Relaxed structures from a DFT study of interstitial K in TeO2 (P41212)

They can include metastable forms and reference structures, such as a clean host or a free molecule. Learned potentials proposed many of the starting structures, and made any amorphous part.

A periodic cell (1 K, 32 O and 16 Te atoms, charge +1), relaxed in r2SCAN with forces of up to 0.16 eV/Å left:
49
Lattice="-9.6885 0 0 0 -9.6885 0 -4.8443 -4.8443 7.7035" pbc="T T T"
O -2.983 -6.098 0.414
O -2.95 -1.37 0.382
O -8.02 -1.165 0.476
O -8.096 -6.162 0.608
K -5.265 -6.832 1.139
O -3.817 -8.725 1.353
O -8.992 -3.597 1.419
O -4.208 -3.556 1.352
O -9.232 -8.582 1.472
Te -2.34 -7.021 1.923
Te -7.468 -2.257 1.916
Te -2.554 -2.354 1.98
Te -7.869 -7.305 2.089
O -11.044 -5.294 2.393
O -11.08 -10.426 2.504
O -6.228 -10.277 2.454
O -6.47 -5.546 2.821
O -3.683 -6.607 3.187
O -8.622 -11.482 3.33
O -3.825 -11.49 3.262
O -9.016 -6.724 3.419
Te -9.878 -9.88 3.845
Te -4.991 -9.817 3.796
Te -5.079 -4.864 3.841
Te -9.935 -4.862 3.872
O -6.478 -8.332 4.267
O -11.506 -3.542 4.256
O -11.423 -8.473 4.368
O -6.473 -3.508 4.398
O -10.369 -10.91 5.334
O -5.572 -10.79 5.309
O -10.605 -5.908 5.274
O -5.333 -5.977 5.361
Te -12.076 -7.342 5.7
Te -6.971 -7.246 5.712
Te -11.99 -12.286 5.825
Te -7.116 -12.184 5.858
O -8.33 -8.807 6.138
O -8.247 -4.27 6.227
O -13.28 -4.159 6.285
O -13.083 -9.056 6.39
O -10.786 -13.052 7.008
O -5.865 -7.906 7.092
O -10.793 -7.712 7.108
O -5.918 -12.754 7.188
Te -9.572 -9.199 7.449
Te -4.788 -14.464 7.602
Te -9.307 -4.926 7.647
Te -14.394 -9.514 7.665

A periodic cell (1 K, 32 O and 16 Te atoms, charge -1), relaxed in r2SCAN with forces of up to 0.20 eV/Å left:
49
Lattice="-9.6885 0 0 0 -9.6885 0 -4.8443 -4.8443 7.7035" pbc="T T T"
O -3.022 -1.442 0.343
O -2.883 -6.224 0.387
O -7.911 -1.155 0.485
O -8.061 -6.176 0.625
K -5.152 -6.817 1.272
O -4.141 -3.692 1.302
O -3.958 -8.873 1.392
O -8.877 -3.629 1.396
O -9.26 -8.531 1.496
Te -2.223 -7.13 1.933
Te -2.569 -2.405 1.925
Te -7.375 -2.284 1.91
Te -7.838 -7.332 2.091
O -10.908 -5.328 2.345
O -11.107 -10.43 2.469
O -6.309 -10.285 2.629
O -6.416 -5.487 2.852
O -3.865 -11.54 3.183
O -8.676 -11.532 3.255
O -3.485 -6.624 3.271
O -8.889 -6.71 3.484
Te -9.836 -9.933 3.776
Te -4.911 -9.803 3.788
Te -9.879 -4.806 3.856
Te -5.1 -4.721 3.921
O -11.382 -8.506 4.331
O -6.314 -8.233 4.309
O -11.445 -3.497 4.251
O -6.525 -3.449 4.463
O -10.679 -5.881 5.182
O -10.316 -10.891 5.326
O -5.48 -10.754 5.338
O -5.392 -5.852 5.457
Te -12.074 -7.311 5.585
Te -12.019 -12.252 5.825
Te -6.96 -7.224 5.75
Te -7.149 -12.069 5.959
O -8.236 -8.904 6.126
O -8.422 -4.257 6.241
O -13.355 -4.056 6.195
O -13.069 -9.074 6.364
O -10.701 -7.742 6.973
O -10.897 -13.007 7.105
O -5.834 -7.883 7.131
O -5.973 -12.844 7.214
Te -9.579 -9.253 7.36
Te -9.457 -5.004 7.637
Te -4.795 -4.788 7.599
Te -14.36 -9.529 7.651

A periodic cell (1 K, 32 O and 16 Te atoms, atomic moments summing to 0.7 μB), relaxed in r2SCAN with forces of up to 0.16 eV/Å left:
49
Lattice="-9.6885 0 0 0 -9.6885 0 -4.8443 -4.8443 7.7035" pbc="T T T"
O -2.894 -6.218 0.402
O -2.977 -1.419 0.357
O -7.951 -1.16 0.472
O -8.068 -6.164 0.59
K -5.142 -6.812 1.286
O -4.179 -3.644 1.306
O -3.865 -8.823 1.402
O -8.926 -3.606 1.376
O -9.187 -8.585 1.459
Te -2.223 -7.11 1.942
Te -2.57 -2.395 1.947
Te -7.424 -2.27 1.908
Te -7.825 -7.314 2.059
O -10.955 -5.302 2.355
O -11.097 -10.445 2.495
O -6.301 -10.279 2.563
O -6.457 -5.484 2.839
O -3.863 -11.534 3.208
O -8.666 -11.536 3.28
O -3.49 -6.638 3.272
O -8.944 -6.733 3.416
Te -9.848 -9.927 3.802
Te -4.951 -9.81 3.791
Te -9.889 -4.844 3.851
Te -5.13 -4.742 3.904
O -6.384 -8.259 4.281
O -11.451 -3.538 4.282
O -11.376 -8.505 4.351
O -6.503 -3.436 4.437
O -10.615 -5.918 5.213
O -10.338 -10.912 5.326
O -5.518 -10.754 5.334
O -5.402 -5.875 5.424
Te -12.073 -7.318 5.604
Te -6.99 -7.239 5.73
Te -11.98 -12.275 5.841
Te -7.143 -12.104 5.959
O -8.294 -8.872 6.125
O -13.088 -9.058 6.343
O -13.272 -4.153 6.267
O -8.324 -4.21 6.263
O -10.762 -7.73 7.033
O -10.827 -12.982 7.109
O -5.861 -7.894 7.1
O -5.903 -12.807 7.19
Te -9.608 -9.228 7.386
Te -14.379 -9.519 7.632
Te -14.458 -4.802 7.592
Te -9.378 -4.965 7.656

A periodic cell (1 K, 32 O and 16 Te atoms, charge -1), relaxed in r2SCAN with forces of up to 0.16 eV/Å left:
49
Lattice="-9.6885 0 0 0 -9.6885 0 -4.8443 -4.8443 7.7035" pbc="T T T"
Te -4.746 -9.463 0.059
Te -9.437 -4.755 0.051
Te -4.509 -4.729 0.059
O -7.534 -1.598 0.294
K -8.347 -8.991 0.559
O -2.934 -6.074 0.551
O -3.08 -1.112 0.626
O -8.251 -6.196 0.694
O -3.956 -3.579 1.436
O -4.237 -8.319 1.464
O -8.994 -3.599 1.453
Te -7.263 -2.442 1.942
Te -2.409 -7.103 2.025
O -6.038 -5.208 2.04
Te -2.442 -2.171 2.062
O -5.936 -10.462 2.334
Te -7.22 -6.693 2.307
O -10.856 -5.491 2.44
O -10.992 -10.23 2.519
O -9.331 -8.125 2.612
O -8.418 -11.32 3.144
O -3.612 -11.361 3.441
O -3.526 -6.445 3.383
O -8.3 -5.836 3.557
Te -5.027 -9.807 3.84
Te -9.798 -9.489 3.793
Te -4.859 -4.94 3.847
Te -9.93 -4.736 3.927
O -5.928 -6.524 4.162
O -6.797 -8.874 4.257
O -11.417 -8.427 4.375
O -11.762 -3.684 4.362
O -6.594 -3.698 4.43
O -5.428 -10.989 5.279
O -10.389 -5.928 5.295
O -10.545 -11.029 5.394
Te -7.235 -7.577 5.601
Te -11.993 -12.089 5.743
Te -7.116 -12.176 5.754
O -4.361 -5.1 5.772
Te -11.885 -7.398 5.955
O -8.515 -13.659 6.354
O -8.016 -9.182 6.484
O -12.922 -9.147 6.516
O -5.716 -7.757 6.736
O -10.406 -7.985 6.961
Te -5.879 -5.352 7.024
O -6.016 -12.943 7.14
O -11.091 -13.008 7.181

A periodic cell (1 K, 32 O and 16 Te atoms, charge +1), relaxed in HSE06 with forces of up to 0.33 eV/Å left:
49
Lattice="-9.6885 0 0 0 -9.6885 0 -4.8443 -4.8443 7.7035" pbc="T T T"
O -2.993 -6.101 0.424
O -2.961 -1.364 0.389
O -8.035 -1.166 0.484
O -8.108 -6.161 0.614
K -5.28 -6.832 1.127
O -3.826 -8.718 1.343
O -4.195 -3.555 1.344
O -8.98 -3.597 1.413
O -9.217 -8.575 1.466
Te -2.351 -7.009 1.925
Te -7.48 -2.245 1.916
Te -2.571 -2.34 1.983
Te -7.87 -7.289 2.087
O -11.043 -5.3 2.389
O -11.077 -10.438 2.505
O -6.23 -10.288 2.459
O -6.458 -5.548 2.826
O -3.685 -6.593 3.177
O -8.623 -11.47 3.325
O -3.828 -11.477 3.256
O -9.009 -6.709 3.411
Te -9.891 -9.891 3.843
Te -5.01 -9.834 3.798
Te -9.955 -4.879 3.87
Te -5.09 -4.874 3.854
O -6.467 -8.333 4.28
O -11.498 -3.546 4.255
O -11.413 -8.476 4.37
O -6.463 -3.509 4.403
O -10.379 -10.911 5.323
O -5.585 -10.794 5.304
O -10.62 -5.914 5.263
O -5.342 -5.974 5.368
Te -12.058 -7.361 5.697
Te -6.954 -7.258 5.717
Te -11.976 -12.301 5.818
Te -7.1 -12.199 5.861
O -8.334 -8.794 6.157
O -8.246 -4.256 6.231
O -13.276 -4.146 6.293
O -13.079 -9.05 6.392
O -10.79 -13.06 7
O -5.861 -7.912 7.092
O -10.788 -7.729 7.104
O -5.914 -12.767 7.186
Te -9.568 -9.205 7.46
Te -14.459 -14.448 7.603
Te -9.297 -4.914 7.643
Te -14.377 -9.499 7.663

A periodic cell (1 K, 32 O and 16 Te atoms, net moment 1 μB), relaxed in HSE06 with forces of up to 0.14 eV/Å left:
49
Lattice="-9.6885 0 0 0 -9.6885 0 -4.8443 -4.8443 7.7035" pbc="T T T"
O -2.86 -6.09 0.412
O -3.123 -1.358 0.522
O -8.014 -1.173 0.507
O -8.098 -6.121 0.612
K -5.272 -6.54 0.928
O -3.94 -8.587 1.335
O -9.188 -8.558 1.432
O -9.042 -3.565 1.4
O -4.349 -3.548 1.7
Te -2.372 -7.059 1.922
Te -7.474 -2.287 1.919
Te -7.803 -7.305 2.026
Te -2.679 -2.41 2.052
O -10.988 -5.381 2.405
O -11.092 -10.477 2.484
O -6.133 -10.375 2.458
O -6.443 -5.567 2.857
O -3.699 -6.563 3.146
O -8.583 -11.466 3.333
O -8.914 -6.744 3.39
O -3.716 -11.461 3.49
Te -9.919 -9.909 3.824
Te -4.979 -9.829 3.823
Te -9.904 -4.929 3.865
Te -5.063 -4.892 3.868
O -6.336 -8.231 4.136
O -11.485 -3.636 4.27
O -11.437 -8.495 4.405
O -6.468 -3.497 4.399
O -10.409 -10.988 5.269
O -5.641 -10.725 5.336
O -10.529 -5.97 5.266
O -5.353 -5.984 5.401
Te -7.01 -7.306 5.606
O -8.36 -8.847 5.654
Te -12.027 -7.36 5.742
Te -11.971 -12.301 5.774
Te -7.114 -12.21 5.862
O -8.271 -4.257 6.272
O -13.257 -4.183 6.307
O -13.129 -9.004 6.4
O -10.815 -13.028 7.019
O -6.002 -8.01 7.04
O -5.908 -12.806 7.157
O -10.789 -7.695 7.156
Te -9.24 -8.927 7.428
Te -14.455 -4.788 7.594
Te -14.421 -9.497 7.663
Te -9.376 -4.86 7.673

A periodic cell (1 K, 32 O and 16 Te atoms, charge -1), relaxed in HSE06 with forces of up to 0.14 eV/Å left:
49
Lattice="-9.6885 0 0 0 -9.6885 0 -4.8443 -4.8443 7.7035" pbc="T T T"
O -2.817 -6.378 0.402
O -8.125 -6.11 0.367
O -3.217 -1.387 0.399
O -7.932 -1.092 0.495
O -8.805 -3.553 1.143
O -9.051 -8.561 1.403
O -4.259 -3.681 1.371
O -2.861 -8.725 1.687
K -4.834 -7.222 1.746
Te -1.893 -7.224 1.934
Te -7.743 -7.146 1.862
Te -2.711 -2.356 1.927
Te -7.425 -2.268 1.865
O -10.912 -4.915 2.252
O -10.97 -10.653 2.539
O -6.411 -10.299 2.61
O -6.324 -5.41 2.618
O -8.669 -11.665 3.247
O -8.834 -6.526 3.19
O -3.929 -11.477 3.258
O -3.051 -6.658 3.453
Te -9.792 -10.035 3.825
Te -9.898 -4.721 3.757
Te -5.083 -9.844 3.862
Te -5.317 -4.64 3.969
O -11.246 -8.62 4.343
O -6.563 -8.286 4.332
O -11.462 -3.579 4.397
O -6.703 -3.497 4.496
O -10.498 -6.062 4.954
O -5.613 -10.776 5.346
Te -12.017 -7.236 5.313
O -10.305 -10.989 5.356
O -5.577 -5.902 5.353
Te -7.183 -7.272 5.759
Te -12.003 -12.224 5.858
O -13.387 -8.97 6.051
Te -7.319 -12.178 6.212
O -8.4 -8.903 6.251
O -13.237 -4.183 6.272
O -8.43 -4.092 6.417
O -10.914 -7.926 7.04
O -5.836 -12.842 7.13
O -6.031 -7.819 7.145
O -10.928 -12.792 7.253
Te -4.769 -9.417 7.496
Te -9.745 -9.3 7.495
Te -14.383 -4.813 7.613
Te -9.651 -4.926 7.697

A periodic cell (1 K, 32 O and 16 Te atoms, net moment 1 μB), relaxed in HSE06 with forces of up to 0.31 eV/Å left:
49
Lattice="-9.6885 0 0 0 -9.6885 0 -4.8443 -4.8443 7.7035" pbc="T T T"
O -2.893 -6.264 0.348
O -2.914 -1.405 0.412
O -8.034 -1.181 0.494
O -8.117 -6.186 0.579
K -5.157 -6.896 1.219
O -3.55 -8.721 1.328
O -4.205 -3.58 1.329
O -8.954 -3.618 1.393
O -9.141 -8.621 1.474
Te -2.265 -7.203 1.883
Te -7.475 -2.261 1.926
Te -2.558 -2.368 2.01
Te -7.842 -7.287 2.061
O -10.997 -5.285 2.306
O -11.049 -10.489 2.534
O -6.346 -10.306 2.595
O -6.437 -5.443 2.751
O -3.849 -11.465 3.224
O -3.516 -6.706 3.183
O -8.672 -11.558 3.318
O -8.957 -6.714 3.4
Te -4.994 -9.801 3.79
Te -9.976 -4.88 3.801
Te -9.845 -9.954 3.864
Te -5.166 -4.751 3.885
O -6.485 -8.288 4.291
O -11.494 -3.54 4.262
O -11.384 -8.575 4.397
O -6.425 -3.402 4.446
O -10.711 -5.959 5.134
O -10.338 -10.953 5.356
O -5.402 -10.689 5.354
O -5.449 -5.912 5.355
Te -12.089 -7.36 5.6
Te -7.004 -7.252 5.741
Te -11.983 -12.305 5.84
Te -7.126 -12.107 6.007
O -8.37 -8.827 6.183
O -13.262 -4.198 6.26
O -8.231 -3.985 6.283
O -13.039 -9.047 6.42
O -10.853 -13.049 7.07
O -5.854 -7.905 7.069
O -10.797 -7.675 7.059
O -5.802 -12.737 7.185
Te -9.663 -9.175 7.452
Te -14.438 -14.46 7.597
Te -14.375 -9.514 7.638
Te -9.268 -4.981 7.65

A periodic cell (1 K, 32 O and 16 Te atoms, charge -1), relaxed in HSE06 with forces of up to 0.34 eV/Å left:
49
Lattice="-9.6885 0 0 0 -9.6885 0 -4.8443 -4.8443 7.7035" pbc="T T T"
Te -9.415 -4.738 0.048
Te -4.735 -9.444 0.063
Te -4.488 -4.71 0.056
O -7.517 -1.604 0.299
K -8.342 -9.004 0.583
O -2.951 -6.072 0.563
O -3.078 -1.105 0.64
O -8.259 -6.186 0.696
O -8.988 -3.595 1.449
O -3.944 -3.579 1.428
O -4.221 -8.323 1.464
Te -7.274 -2.431 1.944
Te -2.432 -7.087 2.034
O -6.036 -5.21 2.022
Te -2.442 -2.148 2.067
O -5.918 -10.488 2.346
Te -7.222 -6.659 2.298
O -11.006 -10.235 2.526
O -10.869 -5.506 2.451
O -9.326 -8.154 2.614
O -8.423 -11.28 3.109
O -3.541 -6.438 3.386
O -3.599 -11.372 3.455
O -8.326 -5.834 3.527
Te -5.027 -9.839 3.847
Te -9.811 -9.495 3.788
Te -4.869 -4.942 3.849
Te -9.956 -4.748 3.928
O -5.949 -6.495 4.151
O -6.771 -8.875 4.256
O -11.409 -8.416 4.376
O -11.771 -3.724 4.397
O -6.6 -3.7 4.433
O -5.442 -11.009 5.272
O -10.384 -5.936 5.292
O -10.564 -11.063 5.39
Te -7.211 -7.592 5.593
Te -7.118 -12.194 5.752
Te -11.987 -12.121 5.756
O -4.372 -5.076 5.763
Te -11.862 -7.404 5.953
O -8.525 -13.641 6.356
O -7.994 -9.17 6.491
O -12.915 -9.133 6.518
O -5.701 -7.739 6.715
O -10.399 -7.989 6.956
Te -5.885 -5.329 7.004
O -6.033 -12.953 7.131
O -11.088 -13.016 7.201

A periodic cell (1 K, 32 O and 16 Te atoms, charge +1), relaxed in DD-RSH-CAM with forces of up to 0.20 eV/Å left:
49
Lattice="-9.6885 0 0 0 -9.6885 0 -4.8443 -4.8443 7.7035" pbc="T T T"
O -3.016 -6.089 0.438
O -2.942 -1.329 0.42
O -8.054 -1.137 0.526
O -8.131 -6.134 0.661
K -5.31 -6.83 1.097
O -3.845 -8.685 1.31
O -4.173 -3.514 1.314
O -9.219 -8.543 1.446
O -8.98 -3.572 1.394
Te -2.387 -6.979 1.92
Te -7.508 -2.223 1.923
Te -2.583 -2.314 1.98
Te -7.903 -7.268 2.096
O -11.079 -5.307 2.409
O -11.096 -10.443 2.536
O -6.257 -10.312 2.494
O -6.45 -5.583 2.831
O -3.712 -6.588 3.149
O -3.84 -11.458 3.222
O -8.653 -11.457 3.304
O -9.04 -6.688 3.39
Te -9.91 -9.91 3.849
Te -5.031 -9.855 3.798
Te -5.099 -4.901 3.846
Te -9.996 -4.897 3.869
O -6.448 -8.356 4.309
O -11.513 -3.577 4.278
O -11.406 -8.504 4.401
O -6.451 -3.552 4.416
O -10.653 -5.945 5.231
O -10.395 -10.938 5.296
O -5.593 -10.835 5.267
O -5.34 -5.982 5.343
Te -12.036 -7.394 5.711
Te -6.914 -7.271 5.718
Te -11.954 -12.327 5.818
Te -7.074 -12.231 5.846
O -8.296 -8.769 6.182
O -8.209 -4.254 6.248
O -13.254 -4.139 6.333
O -13.061 -9.047 6.431
O -10.754 -13.067 6.975
O -5.822 -7.911 7.069
O -10.76 -7.744 7.073
O -5.894 -12.775 7.156
Te -9.52 -9.173 7.459
Te -14.44 -14.421 7.617
Te -9.255 -4.905 7.636
Te -14.36 -9.478 7.674

A periodic cell (1 K, 32 O and 16 Te atoms, net moment 1 μB), relaxed in DD-RSH-CAM with forces of up to 0.18 eV/Å left:
49
Lattice="-9.6885 0 0 0 -9.6885 0 -4.8443 -4.8443 7.7035" pbc="T T T"
O -2.87 -6.09 0.429
O -3.109 -1.3 0.561
O -8.023 -1.142 0.555
O -8.106 -6.093 0.662
K -5.293 -6.533 0.887
O -3.966 -8.555 1.312
O -9.178 -8.527 1.411
O -9.041 -3.538 1.378
O -4.338 -3.469 1.64
Te -2.409 -7.045 1.925
Te -7.496 -2.265 1.933
Te -7.822 -7.278 2.044
Te -2.699 -2.378 2.049
O -11.022 -5.399 2.426
O -11.093 -10.476 2.51
O -6.155 -10.402 2.491
O -6.43 -5.6 2.849
O -3.728 -6.548 3.12
O -8.602 -11.457 3.323
O -8.93 -6.721 3.38
O -3.726 -11.442 3.465
Te -9.936 -9.932 3.827
Te -5 -9.852 3.823
Te -9.937 -4.948 3.859
Te -5.07 -4.921 3.859
O -6.339 -8.267 4.157
O -11.492 -3.668 4.293
O -11.422 -8.528 4.441
O -6.464 -3.55 4.423
O -10.425 -11.018 5.243
O -10.557 -6 5.229
O -5.649 -10.768 5.301
O -5.349 -5.993 5.361
Te -6.982 -7.33 5.602
O -8.353 -8.799 5.681
Te -12.007 -7.387 5.745
Te -11.957 -12.322 5.769
Te -7.09 -12.244 5.856
O -8.239 -4.253 6.307
O -13.236 -4.18 6.34
O -13.103 -9.001 6.441
O -10.788 -13.03 6.983
O -5.963 -8.028 7.003
O -5.884 -12.812 7.133
O -10.755 -7.706 7.121
Te -9.234 -8.922 7.425
Te -14.431 -14.449 7.612
Te -14.396 -9.482 7.676
Te -9.352 -4.842 7.677

A periodic cell (1 K, 32 O and 16 Te atoms, charge -1), relaxed in DD-RSH-CAM with forces of up to 0.19 eV/Å left:
49
Lattice="-9.6885 0 0 0 -9.6885 0 -4.8443 -4.8443 7.7035" pbc="T T T"
Te -4.377 -0.185 0.099
O -2.712 -6.256 0.36
O -2.945 -1.556 0.447
O -8.148 -6.187 0.564
O -8.073 -1.213 0.551
O -3.29 -8.714 1.19
K -5.004 -6.883 1.252
O -4.198 -3.719 1.299
O -9.086 -8.621 1.428
O -9.001 -3.662 1.354
Te -2.111 -7.217 1.877
Te -7.802 -7.283 2.003
Te -2.644 -2.463 2.048
Te -7.578 -2.297 1.967
O -10.978 -5.317 2.358
O -11.241 -10.549 2.639
O -6.459 -5.434 2.719
O -6.716 -10.45 2.968
O -4.028 -11.538 3.099
O -8.932 -11.712 3.221
O -3.366 -6.829 3.161
O -8.914 -6.716 3.33
Te -5.069 -9.805 3.566
Te -9.915 -10.081 3.848
Te -9.94 -4.899 3.818
Te -5.303 -4.659 3.905
O -6.432 -8.19 4.229
O -11.431 -3.627 4.371
O -6.486 -3.326 4.426
O -11.289 -8.588 4.464
O -10.641 -6.023 5.097
O -5.06 -10.418 5.261
O -10.43 -10.986 5.362
O -5.613 -5.797 5.363
Te -12.02 -7.344 5.581
Te -6.987 -7.279 5.714
Te -11.987 -12.37 5.893
Te -7.115 -11.927 6.099
O -8.512 -13.031 6.227
O -8.332 -8.881 6.207
O -13.264 -4.276 6.261
O -12.813 -8.971 6.585
O -5.742 -7.902 6.938
O -10.68 -7.565 7.016
O -5.792 -12.831 7.102
O -11.007 -13.016 7.259
Te -9.707 -9.129 7.389
Te -14.295 -9.497 7.543
Te -14.439 -14.46 7.596

A periodic cell (1 K, 32 O and 16 Te atoms, net moment 1 μB), relaxed in DD-RSH-CAM with forces of up to 0.15 eV/Å left:
49
Lattice="-9.6885 0 0 0 -9.6885 0 -4.8443 -4.8443 7.7035" pbc="T T T"
O -2.931 -6.2 0.368
O -2.876 -1.363 0.43
O -8.07 -1.148 0.543
O -8.129 -6.152 0.647
K -5.209 -6.902 1.153
O -3.581 -8.683 1.276
O -4.18 -3.512 1.292
O -8.959 -3.596 1.385
O -9.154 -8.576 1.466
Te -2.322 -7.135 1.872
Te -7.505 -2.226 1.94
Te -2.558 -2.34 1.999
Te -7.87 -7.269 2.091
O -11.018 -5.292 2.336
O -11.063 -10.489 2.547
O -6.383 -10.327 2.63
O -6.421 -5.495 2.778
O -3.591 -6.665 3.129
O -3.852 -11.432 3.174
O -8.698 -11.538 3.31
O -8.978 -6.691 3.405
Te -5.012 -9.817 3.773
Te -10.027 -4.91 3.834
Te -9.879 -9.966 3.868
Te -5.145 -4.803 3.874
O -6.455 -8.31 4.323
O -11.526 -3.586 4.285
O -11.411 -8.615 4.413
O -6.39 -3.452 4.453
O -10.768 -6.017 5.106
O -10.368 -10.987 5.32
O -5.391 -10.731 5.303
O -5.411 -5.934 5.337
Te -12.074 -7.427 5.639
Te -6.946 -7.255 5.742
Te -11.969 -12.338 5.836
Te -7.069 -12.146 5.957
O -8.332 -8.78 6.193
O -13.247 -4.181 6.314
O -8.166 -3.99 6.303
O -13.03 -9.075 6.459
O -10.813 -13.072 7.014
O -10.784 -7.732 7.036
O -5.815 -7.914 7.054
O -5.78 -12.713 7.167
Te -9.585 -9.163 7.453
Te -14.432 -14.416 7.619
Te -9.217 -4.976 7.638
Te -14.359 -9.504 7.669

A periodic cell (1 K, 32 O and 16 Te atoms, charge -1), relaxed in DD-RSH-CAM with forces of up to 0.28 eV/Å left:
49
Lattice="-9.6885 0 0 0 -9.6885 0 -4.8443 -4.8443 7.7035" pbc="T T T"
Te -9.362 -4.707 0.032
Te -4.725 -9.42 0.079
Te -4.46 -4.677 0.058
O -7.468 -1.601 0.294
K -8.306 -9.008 0.583
O -2.976 -6.039 0.608
O -8.247 -6.148 0.706
O -3.093 -1.053 0.69
O -4.225 -8.29 1.449
O -8.97 -3.575 1.419
O -3.943 -3.545 1.405
Te -7.289 -2.403 1.931
O -6.054 -5.208 2.046
Te -2.473 -7.058 2.052
Te -2.461 -2.119 2.069
Te -7.24 -6.633 2.293
O -5.917 -10.513 2.374
O -10.908 -5.517 2.49
O -11.048 -10.242 2.575
O -9.333 -8.203 2.592
O -8.455 -11.218 3.029
O -3.592 -6.426 3.379
O -3.606 -11.399 3.457
O -8.372 -5.841 3.488
Te -9.817 -9.491 3.767
Te -4.911 -4.951 3.849
Te -5.033 -9.895 3.865
Te -9.979 -4.768 3.927
O -5.998 -6.47 4.151
O -6.723 -8.903 4.287
O -11.376 -8.4 4.382
O -11.764 -3.767 4.436
O -6.633 -3.739 4.454
O -5.465 -11.075 5.244
O -10.58 -11.092 5.337
O -10.373 -5.947 5.282
Te -7.167 -7.628 5.587
O -4.424 -5.083 5.749
Te -11.962 -12.157 5.756
Te -7.121 -12.228 5.752
Te -11.805 -7.407 5.94
O -8.517 -13.632 6.39
O -7.952 -9.15 6.536
O -12.864 -9.109 6.535
O -5.663 -7.747 6.677
O -10.359 -7.987 6.926
Te -5.877 -5.329 7.013
O -6.045 -12.986 7.109
O -11.064 -13.016 7.189

A periodic cell (32 O and 16 Te atoms), relaxed in HSE06 with forces of up to 0.18 eV/Å left:
48
Lattice="-9.6885 0 0 0 -9.6885 0 -4.8443 -4.8443 7.7035" pbc="T T T"
O -7.956 -6.02 0.49
O -3.107 -6.013 0.492
O -7.968 -1.181 0.486
O -3.11 -1.175 0.491
O -8.974 -8.436 1.4
O -4.132 -8.439 1.401
O -8.971 -3.601 1.41
O -4.129 -3.591 1.402
Te -7.419 -7.108 1.917
Te -2.577 -7.101 1.922
Te -7.424 -2.263 1.915
Te -2.576 -2.263 1.921
O -10.982 -10.349 2.439
O -6.14 -10.341 2.435
O -10.982 -5.514 2.446
O -6.136 -5.509 2.443
O -8.56 -11.429 3.306
O -3.716 -11.434 3.308
O -8.555 -6.589 3.307
O -3.716 -6.588 3.313
Te -9.846 -9.831 3.834
Te -5.004 -9.837 3.827
Te -9.841 -4.999 3.837
Te -4.999 -4.993 3.834
O -11.417 -8.51 4.352
O -6.566 -8.51 4.36
O -11.412 -3.671 4.361
O -6.568 -3.672 4.359
O -5.523 -10.937 5.25
O -10.358 -10.93 5.257
O -10.359 -6.098 5.254
O -5.514 -6.085 5.262
Te -11.94 -12.256 5.774
Te -7.094 -12.256 5.77
Te -11.942 -7.413 5.771
Te -7.093 -7.414 5.782
O -13.235 -8.992 6.286
O -8.391 -8.987 6.289
O -13.241 -4.136 6.287
O -8.399 -4.149 6.284
O -10.821 -12.789 7.177
O -5.981 -12.792 7.175
O -10.82 -7.956 7.171
O -5.97 -7.952 7.179
Te -14.365 -14.369 7.679
Te -9.521 -14.376 7.683
Te -14.352 -9.531 7.685
Te -9.51 -9.529 7.686

A periodic cell (1 K, 32 O and 16 Te atoms, charge -1), relaxed in DD-RSH-CAM with forces of up to 0.10 eV/Å left:
49
Lattice="-9.6885 0 0 0 -9.6885 0 -4.8443 -4.8443 7.7035" pbc="T T T"
O -2.801 -6.392 0.43
O -8.116 -6.061 0.397
O -3.214 -1.376 0.406
O -7.943 -1.067 0.535
O -8.833 -3.515 1.124
O -4.289 -3.626 1.331
O -9.028 -8.516 1.377
O -2.845 -8.719 1.679
K -4.828 -7.224 1.732
Te -1.894 -7.224 1.928
Te -7.745 -7.111 1.859
Te -7.468 -2.258 1.875
Te -2.739 -2.345 1.918
O -10.902 -4.924 2.279
O -11.013 -10.679 2.558
O -6.316 -5.404 2.638
O -6.433 -10.348 2.652
O -8.703 -11.653 3.229
O -3.946 -11.467 3.221
O -8.818 -6.496 3.175
O -3.029 -6.69 3.43
Te -9.838 -10.056 3.817
Te -9.917 -4.751 3.778
Te -5.102 -9.869 3.855
Te -5.344 -4.637 3.986
O -6.545 -8.311 4.35
O -11.27 -8.668 4.36
O -11.454 -3.622 4.438
O -6.713 -3.512 4.547
O -10.521 -6.115 4.909
O -10.325 -11.017 5.324
O -5.59 -10.8 5.33
Te -12.02 -7.266 5.286
O -5.588 -5.914 5.32
Te -7.155 -7.289 5.749
Te -11.975 -12.245 5.861
O -13.375 -8.979 6.079
Te -7.289 -12.181 6.221
O -8.397 -8.872 6.268
O -13.228 -4.163 6.302
O -8.386 -13.743 6.475
O -10.902 -7.901 6.977
O -5.821 -12.841 7.126
O -6.012 -7.833 7.107
O -10.911 -12.798 7.24
Te -4.757 -9.406 7.497
Te -9.749 -9.251 7.476
Te -14.355 -14.465 7.627
Te -9.618 -4.923 7.678
